| compound | symmetry | case | experimental value | functional | remark | formation energy per atom [eV atom⁻¹] |
|---|---|---|---|---|---|---|
| HfTaN | Pmn21 | Pmn21 order with 42% unlike pairs | - | LAK | doubtful: it includes the strain energy of another functional's geometry | -1.12 |
| H2Li2OSe | Pm, #6 | - | - | MACE-MPA-0 (machine-learned potential) | doubtful: it includes the strain energy of another functional's geometry | -1.04 |
| O6PbSn2Sr | P4/mmm, #123 | - | - | SevenNet-0 (machine-learned potential) | - | -1.81 |
| GaAl3As4 | Cc | - | - | r²SCAN | doubtful: it includes the strain energy of another functional's geometry | -0.59 |
| Cs2NO6P | Pm, #6 | - | - | PBEsol | - | -1.57 |
| O6SnSrTi2 | Fm-3m, #225 | - | - | PBE | doubtful: it includes the strain energy of another functional's geometry | -2.66 |
| CSi2 | P3m1 | - | - | BLYP | doubtful: it includes the strain energy of another functional's geometry | 0.71 |
| GaSbTl6 | P-6m2, #187 | - | - | r2SCAN+SOC | doubtful: it includes the strain energy of another functional's geometry | 0.09 |
| Co3Mo | P-6m2, #187 | - | Co3Mo (P63/mmc): formation enthalpy -21.2 kJ/mol (298 K, solid-electrolyte emf data) | PBEsol | - | 0.17 |
| KScTi2O6 | I-42m | - | - | MACE-MPA-0+D3(BJ) (machine-learned potential) | - | -3.08 |
| S2Se2SnTi | P3m1, #156 | - | - | rVV10 | - | -0.79 |
| BGaP2 | R3m, #160 | - | - | vdW-DF-C09 | - | -0.16 |